First-principles data

Task: estimate the r2SCAN+D4 result for antifluorite Na2S (under biaxial strain of -2% in the (001) plane).
Answer: calculated minimum direct band gap 3.246 eV

Q: What does hybrid DFT (HSE06) give for rutile SnO2 in P4_2/mnm (rutile-type starting structure)?
A: The calculated minimum direct band gap is 2.689 eV.
Experiment gives it a band gap of 3.47 eV (298 K).

Task: estimate the HSEsol result for ordered Sc0.5Al0.5N in P-4m2 (under biaxial strain of +0.75% in the (100) plane).
Answer: calculated minimum direct band gap 4.173 eV

Q: What does PBE0 give for AlH3 in R-3c (+1% biaxial strain in the (10-10) plane)?
A: The calculated minimum direct band gap is 4.381 eV.
Experiment gives unstrained AlH3 (R-3c) an optical gap of 3.72 eV (powder, UV-vis diffuse reflectance absorption edge).

Q: What does DFT (PBE) give for NaCl-type BaSe?
A: The calculated minimum direct band gap is 2.410 eV.
When BaSe (Fm-3m) is measured, the smallest direct gap is 3.66 eV (NaCl type, single crystal, 2 K, direct gap at X point).

Q: What does hybrid DFT (HSE06) give for layered LiCoO2 in R-3m?
A: The calculated minimum direct band gap is 4.176 eV.

Task: estimate the GW (G0W0 from PBE) result for SiO2 in I4_1/amd.
Answer: calculated minimum direct band gap 9.791 eV
As measured, SiO2 (P42/mnm) has an optical gap of 8.75 eV (single crystal, 290 K, optical absorption threshold).

Task: estimate the DFT-LDA result for MgZnSSe in P3m1 (under biaxial strain of -1.5% in the (0001) plane, other dimensions fixed).
Answer: calculated minimum direct band gap 1.699 eV

Task: estimate the HSE06@PBE result for InAl2P2Sb in I-4m2.
Answer: calculated minimum direct band gap 1.637 eV

Q: What does GW (G0W0 from PBE) give for MgO (shear strain of +2.25% between the [001] and [110] directions)?
A: The calculated minimum direct band gap is 7.063 eV.
Measurements on unstrained MgO (magnesia, Fm-3m) find a band gap of 7.8 eV.

Q: What does GW (G0W0 from PBE) give for zinc-blende InP in F-43m (+1.5% biaxial strain in the (111) plane, other dimensions held)?
A: The calculated minimum direct band gap is 0.906 eV.
In the lab, unstrained InP (sphalerite, F-43m) shows a band gap of 1.3 eV.

Task: estimate the WC result for CsCl-type RbBr in Pm-3m (fixed CsBr cell).
Answer: calculated minimum direct band gap 3.848 eV
As measured, unstrained RbBr (rocksalt, Fm-3m) has a band gap of 7.4 eV.